Within HSE06 hybrid DFT, a neutral vacant mercury site (VHg) (next to 4 Te) in Hg₂Cd₂STe₃ (Pmm2, orthorhombic) (32-atom supercell) is found to have a computed maximum gap around the Fermi energy of 0.766 eV and a computed highest occupied to lowest unoccupied eigenvalue gap of 0.000 eV. Within r2SCAN meta-GGA, substitutional lithium on the potassium site (LiK) in HgKRbTe (F4̄3m, cubic) (1 out of 8) is found to have a computed maximum gap around the Fermi energy of 2.145 eV and a computed highest occupied to lowest unoccupied eigenvalue gap of 2.145 eV. Within HSE06 hybrid DFT, substitutional bromine on the selenium site (BrSe) (site 2 of 3) in Na₂GeSe₃ (P2₁/c, monoclinic) (1 out of 24) is found to have a computed maximum gap around the Fermi energy of 1.116 eV, a computed highest occupied to lowest unoccupied eigenvalue gap of 1.116 eV, a total magnetization of the cell of 1 Bohr magnetons and a maximum spin magnetic moment on a single atom of 0.228 Bohr magnetons. As measured, undoped Na2GeSe3 (P21/c) has a band gap of 2.6 eV (absorption edge in optical transmission). Substitutional strontium on the barium site (SrBa) (4-fold site) in palmierite-type Nb₂Ba₃O₈ (1 out of 6) was studied in r2SCAN meta-GGA, where its computed maximum gap around the Fermi energy equals 5.196 eV and its computed highest occupied to lowest unoccupied eigenvalue gap equals 5.196 eV. Mg substituting for Sb (site 1 of 3) in LiSb3O4Cl2 (Amm2) (1 in 9) was studied in r2SCAN meta-GGA, where its computed maximum gap around the Fermi energy equals 2.985 eV and its computed highest occupied to lowest unoccupied eigenvalue gap equals 0.000 eV. Within DFT-LDA, a neutral vacant nitrogen site (VN) in willemite-II silicon nitride (28-atom supercell) is found to have a computed maximum gap around the Fermi energy of 1.848 eV and a computed highest occupied to lowest unoccupied eigenvalue gap of 0.000 eV. When undoped Si3N4 (amorphous) is measured, the band gap is 5.0 eV (298 K). Within DFT (PBEsol), substitutional palladium on the cadmium site (PdCd) in zincblende cadmium sulfide (1 out of 16) is found to have a computed maximum gap around the Fermi energy of 0.282 eV and a computed highest occupied to lowest unoccupied eigenvalue gap of 0.000 eV. Experiment gives undoped CdS (sphalerite, F-43m) a band gap of 2.42 eV (298 K). Within DFT-LDA, substitutional aluminum on the copper site (AlCu) in chalcopyrite CuBSe₂ (1 out of 10) (remark: doubtful: the moment doesn't fit the electron count, so bands are partly filled on this k-mesh) is found to have a computed maximum gap around the Fermi energy of 1.105 eV and a computed highest occupied to lowest unoccupied eigenvalue gap of 0.000 eV. A neutral vacant cadmium site (VCd) in ZnCdMgS₃ (Cm, monoclinic) (36-atom supercell) was studied in DD-RSH-CAM, where its computed maximum gap around the Fermi energy equals 2.505 eV, its total magnetization of the cell equals 2 Bohr magnetons and its maximum spin magnetic moment on a single atom equals 0.542 Bohr magnetons. Substitutional fluorine on the chlorine site (FCl) (next to 1 Ag) in tetragonal double perovskite AuAgCs₂Cl₆ (1 out of 24) was studied in r2SCAN meta-GGA, where its computed maximum gap around the Fermi energy equals 1.975 eV and its computed highest occupied to lowest unoccupied eigenvalue gap equals 0.702 eV. Within HSEsol+SOC, Ga₆InAs₇ (Imm2, orthorhombic) is found to have a computed maximum gap around the Fermi energy of 0.897 eV and a computed highest occupied to lowest unoccupied eigenvalue gap of 0.897 eV. Within HSE06 hybrid DFT, F substituting for O (5-fold site) in Rb3FeO3 (C2/m) (1 in 12) is found to have a computed maximum gap around the Fermi energy of 2.460 eV, a computed highest occupied to lowest unoccupied eigenvalue gap of 2.460 eV, a total magnetization of the cell of 1 Bohr magnetons and a maximum spin magnetic moment on a single atom of 3.860 Bohr magnetons. A neutral vacant lithium site (VLi) (site 2 of 3) in Li₅HF₄ (R3̄m, rhombohedral) (40-atom supercell) was studied in DFT (PBEsol), where its computed maximum gap around the Fermi energy equals 4.896 eV and its computed highest occupied to lowest unoccupied eigenvalue gap equals 0.000 eV. Within DFT-LDA, a neutral vacant barium site (VBa) in BaP₂O₄H₄ (P2/c, monoclinic) (44-atom supercell) is found to have a computed maximum gap around the Fermi energy of 4.616 eV and a computed highest occupied to lowest unoccupied eigenvalue gap of 0.000 eV. Co substituting for Ge in ZnGeO3 (Pnma) (1 in 8) was studied in HSE06 hybrid DFT (remark: doubtful: the run may have ended in a false, metastable or unconverged electronic or spin state), where its computed maximum gap around the Fermi energy equals 2.641 eV, its computed highest occupied to lowest unoccupied eigenvalue gap equals 2.641 eV, its total magnetization of the cell equals 1 Bohr magnetons and its maximum spin magnetic moment on a single atom equals 1.018 Bohr magnetons. In4GaAl3Sb8 (Fmm2) was studied in vdW-DF-cx, where its computed maximum gap around the Fermi energy equals 0.273 eV and its computed highest occupied to lowest unoccupied eigenvalue gap equals 0.273 eV. 1T-hafnium disulfide was studied in DD-RSH-CAM, where its computed maximum gap around the Fermi energy equals 2.055 eV and its computed highest occupied to lowest unoccupied eigenvalue gap equals 2.055 eV. In experiments on HfS2 (P-3m1), the band gap is 1.96 eV (n-type). Within PBEsol+D3(BJ), substitutional iodine on the selenium site (ISe) in a sheet of Bi₂S₂Se (1 out of 7) is found to have a computed maximum gap around the Fermi energy of 0.983 eV and a computed highest occupied to lowest unoccupied eigenvalue gap of 0.000 eV. A neutral vacant antimony site (VSb) in gallium antimonide (R3̄m, rhombohedral) (28-atom supercell) was studied in HSE06 hybrid DFT, where its computed maximum gap around the Fermi energy equals 0.587 eV and its computed highest occupied to lowest unoccupied eigenvalue gap equals 0.000 eV. Experimentally, undoped GaSb (zinc blende, F-43m) has a band gap of 0.72 eV (300 K, optical absorption). Within r²SCAN+rVV10, substitutional nickel on the scandium site (Ni_Sc) in scheelite-type scandium vanadate (1 out of 10) (remark: doubtful) is found to have a computed maximum gap around the Fermi energy of 1.191 eV. As measured, undoped ScVO4 (I41/amd) has an optical gap of 3.49 eV (77 K, lowest band of the luminescence excitation spectrum). Within HSE06 hybrid DFT, substitutional hafnium on the lutetium site (HfLu) in CuLuO₂ (P6₃/mmc, hexagonal) (1 out of 8) is found to have a computed maximum gap around the Fermi energy of 2.929 eV and a computed highest occupied to lowest unoccupied eigenvalue gap of 0.000 eV. A neutral vacant gallium site (VGa) (site 1 of 3) in Ga₆PAs₅ (P4̄m2, tetragonal) (24-atom supercell) was studied in WC, where its computed maximum gap around the Fermi energy equals 0.575 eV and its computed highest occupied to lowest unoccupied eigenvalue gap equals 0.000 eV. Substitutional iron on the zinc site (FeZn) in stannite-type copper zinc germanium selenide (1 out of 4) was studied in MN15, where its computed maximum gap around the Fermi energy equals 2.426 eV, its computed highest occupied to lowest unoccupied eigenvalue gap equals 2.426 eV, its total magnetization of the cell equals 4 Bohr magnetons and its maximum spin magnetic moment on a single atom equals 3.493 Bohr magnetons. Measurements on undoped Cu2ZnGeSe4 (tetragonal) find a band gap of 1.63 eV. Substitutional arsenic on the tellurium site (AsTe) (next to 4 Ge and 2 Sn) in Sn₃Ge₃Se₄Te₂ (Cm, monoclinic) (1 out of 6) was studied in HSE06 hybrid DFT, where its computed maximum gap around the Fermi energy equals 0.227 eV and its computed highest occupied to lowest unoccupied eigenvalue gap equals 0.000 eV. BiSeO (I4/mmm, tetragonal) was studied in HSE06 hybrid DFT, where its computed maximum gap around the Fermi energy equals 1.042 eV and its computed highest occupied to lowest unoccupied eigenvalue gap equals 1.042 eV. Within r2SCAN meta-GGA, substitutional lithium on the lead site (LiPb) in PbUO₄ (Pbcm, orthorhombic) (1 out of 4) is found to have a computed maximum gap around the Fermi energy of 1.669 eV and a computed highest occupied to lowest unoccupied eigenvalue gap of 0.000 eV. A neutral vacant sulfur site (VS) (site 2 of 6) in HgCd₄MgS₆ (Cm, monoclinic) (36-atom supercell) was studied in HSE06 hybrid DFT, where its computed maximum gap around the Fermi energy equals 2.115 eV and its computed highest occupied to lowest unoccupied eigenvalue gap equals 2.115 eV. Substitutional germanium on the sulfur site (GeS) in orthorhombic AgCNS (1 out of 8) was studied in B3LYP, where its computed maximum gap around the Fermi energy equals 1.300 eV. In experiments on AgCNS (C2/c), the band gap is 3.4 eV (powder, nanostructure, diffuse reflectance). A neutral chromium-on-scandium antisite defect (CrSc) in CrZnScO₄ (Imma, orthorhombic) (28-atom supercell) was studied in PBE0, where its computed maximum gap around the Fermi energy equals 4.974 eV, its computed highest occupied to lowest unoccupied eigenvalue gap equals 4.974 eV, its total magnetization of the cell equals 3 Bohr magnetons and its maximum spin magnetic moment on a single atom equals 2.626 Bohr magnetons. Within HSE06 hybrid DFT, W substituting for Ge in In2Ge2O7 (Fd-3m) (1 in 8) (remark: doubtful: the moment doesn't fit the electron count, so bands are partly filled on this k-mesh) is found to have a computed maximum gap around the Fermi energy of 2.182 eV, a computed highest occupied to lowest unoccupied eigenvalue gap of 0.000 eV, a total magnetization of the cell of 1.5 Bohr magnetons and a maximum spin magnetic moment on a single atom of 0.693 Bohr magnetons. Experiment gives undoped In2Ge2O7 (C2/m) a band gap of 4.43 eV. Within r2SCAN meta-GGA, Ba substituting for Ca in orthorhombic CaTiO3 (Pnma) (1 in 8) is found to have a computed maximum gap around the Fermi energy of 2.741 eV and a computed highest occupied to lowest unoccupied eigenvalue gap of 2.741 eV. In experiments on undoped CaTiO3 (Pnma), the band gap is 3.4 eV (ceramic, approximate). Within DD-RSH-CAM, substitutional rhenium on the yttrium site (ReY) in monoclinic yttrium niobate (1 out of 8) (remark: doubtful) is found to have a computed maximum gap around the Fermi energy of 2.576 eV. As measured, undoped YNbO4 (monoclinic fergusonite, C2/c) has a band gap of 4.56 eV (powder, 300 K, diffuse reflectance).